Simulation summary

Compound, Space group, Case, Theory, Remark, Computed smallest direct gap [eV], experiment
theta-Al2O3, -, -, r2SCAN meta-GGA, -, 5.876, "Al2O3 (hR10, R-3c): band gap = 8.7 eV (ceramic, >99% purity)"
orthorhombic Ta2O5, No. 65, -, DFT (PBEsol), -, 2.513, "Ta2O5 (Amm2): band gap = 4.0 eV (powder, diffuse reflectance)"
AgTlSe, Pnma, "(010) surface, 7.0 Å film", HSE06@PBE, -, 1.729, -
tetragonal YSc2N3, No. 139, -, HSE06 hybrid DFT, -, 1.266, -
monoclinic H4CdZnO4, No. 10, "two-dimensional crystal, 2 ML", HSE06@PBE, -, 3.966, -
2H-WS2, No. 194, "two-dimensional crystal, 1-layer-thick film", HSE06@PBE, -, 2.421, bulk WS2 (P63/mmc): smallest direct gap = 1.97 eV (spectroscopic ellipsometry)
HfSiO4, P63mc, "(10-10) surface, 5.1 Å film", HSE06@PBE, -, 6.340, -
rhombohedral Si2GeSn, No. 160, -, r2SCAN meta-GGA, -, 0.321, -
rhombohedral B2AsSb, No. 160, -, HSE06@PBE, -, 2.139, -
chalcopyrite AgGaS2, I-42d, "(110) surface, 4.1 Å film", HSE06@PBE, -, 3.837, "bulk AgGaS2 (chalcopyrite, I-42d): band gap = 2.7 eV (298 K)"
trigonal GeSi5 (11-20) surface, No. 156, "d_slab = 3.9 Å, hydrogen termination", HSEsol, -, 2.793, -
alpha-quartz SiO2, No. 152, -, DFT (PBE), -, 6.157, "SiO2 (P42/mnm): optical gap = 8.75 eV (single crystal, 290 K, optical absorption threshold)"
monoclinic Zn3STe2 (010) surface, No. 8, 18.9 Å thick, HSE06@PBE, -, 1.921, -
ZrSiO4, -, "slab model of the (001) surface, ca. 8 Å thick", HSE06@PBE, -, 6.321, -
In2AlAs3, I-4m2, "(100) surface, 8.4 Å film", HSEsol, -, 1.715, -
orthorhombic Sn3ZnO4, No. 25, -, r²SCAN+D3(BJ), -, 1.933, -
rhombohedral MgZnTe2 (11-20) surface, No. 160, 4.4 Å thick, DFT (PBEsol), -, 2.618, -
trigonal TiSiC2, No. 156, -, DFT-LDA, -, 1.003, -
rhombohedral Mg2Pt3O8 (0001) surface, No. 166, 14.5 Å thick, DFT (PBE), -, 1.365, -
tetragonal HfO2 (100) surface, No. 137, 7.2 Å thick, DFT (PBEsol), -, 3.917, bulk HfO2 (phase not stated): smallest direct gap = 5.9 eV
monoclinic W2MoS4Se2, No. 8, -, DFT-LDA, -, 1.323, -
CaMg2Sb2, -, "slab model of the (0001) surface, ~8 Å thick, outermost Mg replaced by Pb", DFT (PBE), doubtful: the gap is so narrow that the bands may be crossed or inverted, 0.142, -
tetragonal KAlF4 (100) surface, No. 119, 11.0 Å thick, HSE06@PBE, -, 8.366, -
orthorhombic SnSi2Ge3 (010) surface, No. 44, "d_slab = 6.1 Å, hydrogen termination", HSEsol, -, 1.677, -
hexagonal ScP (11-20) surface, No. 194, 3.7 Å thick, DFT (PBEsol), -, 1.004, bulk ScP (Fm-3m): band gap = 1.1 eV
1T-HfSe2, No. 164, "two-dimensional crystal, 4 ML", HSE06@PBE, -, 2.330, "bulk HfSe2 (1T, P-3m1): smallest direct gap = 2.02 eV (reflectivity)"
thortveitite-type In2Ge2O7, -, -, DFT (PBEsol), -, 1.994, band gap = 4.43 eV
rhombohedral WSTe, No. 160, "two-dimensional crystal, 1-layer-thick film", rev-vdW-DF2, -, 1.554, -
monoclinic InGaAl2N4 (010) surface, No. 8, 4.8 Å thick, DFT (PBEsol), -, 1.116, -
monoclinic Si5C3Ge2 (100) surface, No. 5, 15.3 Å thick, HSE06@PBE, -, 0.915, -
LiGaO2, Pna21, "(100) surface, 5.4 Å film", DFT (PBEsol), -, 3.398, "bulk LiGaO2 (orthorhombic, Pna21): band gap = 5.6 eV"
monoclinic CuGaBr4, No. 10, "two-dimensional crystal, 1-layer-thick film", r2SCAN meta-GGA, -, 0.596, -